First-principles data

CdLi2Se4Si (P21, monoclinic) by r2SCAN+rVV10 → modulus of rigidity 15 GPa, elastic modulus (E) 39 GPa
Dy2O3 (C2/m, monoclinic) by r2SCAN → V/N 13.7 Å³/atom; vs measured: Dy2O3 (Ia-3): volume = 15.01 Å³/atom (diffraction)
C3In2Zr4 (P-3m1, trigonal) by r2SCAN+rVV10 → mass density 6.97 g cm⁻³, decomposition energy (negative if stable) 37 meV/atom, cohesive energy 6.62 eV atom⁻¹, D(EF) 0.46 per eV per atom
C2ScTi (R-3m, rhombohedral), V_C⁰ center by r2SCAN → formation energy of a vacancy of the most electronegative species -0.93 eV, change in total cell magnetization due to one vacancy 0.00 Bohr magnetons
Cu2NiTi3O8 (P4332) by r2SCAN+U (remark: the magnetic order is undecided) → maximum on-site magnetic moment 1.66 Bohr magnetons, net magnetization 0.16 T, lowest energy among non-FM spin configurations, referenced to FM 0.0 meV per magnetic atom
AgNi4Zr (F-43m, cubic) by r2SCAN → mass density 9.24 g cm⁻³, decomposition energy (negative if stable) -16 meV/atom, cohesive energy 4.85 eV atom⁻¹, D(EF) 0.61 per eV per atom
FeNbSb half-Heusler by r2SCAN → mass density 8.64 g cm⁻³, decomposition energy (negative if stable) -19 meV/atom, cohesive energy 4.80 eV atom⁻¹
delafossite AgFeO2 (R-3m, rhombohedral) by r2SCAN+U → maximum on-site magnetic moment 4.01 Bohr magnetons, net magnetization 0.00 T, lowest energy among non-FM spin configurations, referenced to FM -12 meV per magnetic atom
InO4Sb (I41md, tetragonal) by HSE06 → computed E_gap 2.27 eV
CsCuMo3O10 (P21/m, monoclinic) by r2SCAN+U → V/N 14.7 Å³/atom
BC16CrGa15V47 (100) surface (Pm, monoclinic) by r2SCAN → surface formation energy 2.87 J/m2
AsCuIn2Te2 (001) surface (I-4m2, tetragonal) by r2SCAN+rVV10 → ionization potential 4.89 eV
Ag3Au5Pt4 (0001) surface (P-62m, hexagonal), slab: large by the study of adsorption in BEEF-vdW (on RPBE's structures) → BEEF-vdW ensemble spread in ΔE_ads(OH) 0.18 eV, BEEF-vdW ensemble spread in ΔE_ads(OOH) 0.32 eV, BEEF-vdW ensemble standard deviation of E_ads(OH) − E_ads(OOH) 0.16 eV
SrBe4O5 (C2) by HSEsol → V/N 9.4 Å³/atom
Co2GeHf (P63/mmc, hexagonal) by r2SCAN → V/N 14.2 Å³/atom
Mg3O5Zn2 (C2/m, monoclinic) by r2SCAN → formation energy per atom -2.40 eV atom⁻¹